Calculated properties

| formula | space group | system | observed | functional | remark | result |
|---|---|---|---|---|---|---|
| B20 RuGe | P213 | at 6 GPa | RuGe (B20 cubic, P213) at ambient pressure: band gap = 0.15 eV (ceramic, electrical resistivity) | PBE0@PBE | doubtful: the step to a band edge, which was taken from another method's bands, may not hold here | calculated energy gap 0.77 eV |
| GaS | - | two-dimensional structure, using the GaSe cell parameters | - | DFT (r2SCAN) | doubtful | directionally averaged hole effective mass (harmonic mean) 1.841 mₑ |
| Pb4SSe3 | P-6m2 | - | - | DFT (PBEsol) | - | lowest optical-branch frequency at the BZ center (negative for an imaginary mode) 26.79 cm⁻¹ |
| Os4HgPb | P-6m2 | - | - | SCAN | - | magnetic moment per atom 0.35 μB per atom |
| Be2RuPt | P4/mmm | under an applied pressure of 2 GPa | - | DFT (PBEsol) | without LO-TO splitting | highest optical phonon frequency at Γ 510 cm⁻¹ |
| B1 LiCl | - | +3% equibiaxial strain in (111) | unstrained LiCl (NaCl structure, Fm-3m): band gap = 9.4 eV | hybrid DFT (HSE06) | - | calculated E_g (direct) 7.384 eV |
| Na8IrPtO8 | P4/m | +1.2% uniaxial strain along [110] | - | DFT (PBEsol) | - | cell length c 4.668 angstrom; mass per unit volume 4.855 g/cm^3; avg. NN distance r_NN 2.092 angstrom; shortest Pt–neighbor distance in the first coordination shell 1.963 angstrom; maximum distance from Pt to its first-shell neighbors 1.965 angstrom; avg. transverse strain ε_T -0.190 % |
| PbSiGe2 | P-4m2 | - | - | DFT (PBEsol) | doubtful: differences from other cells or methods may come from unequal k-meshes, smearings or other settings | G_H 29.75 GPa; isotropic Young's modulus in the Voigt–Reuss–Hill (VRH) scheme 75.87 GPa; C11 99.10 GPa; C12 29.07 GPa; C13 41.07 GPa; C33 85.33 GPa |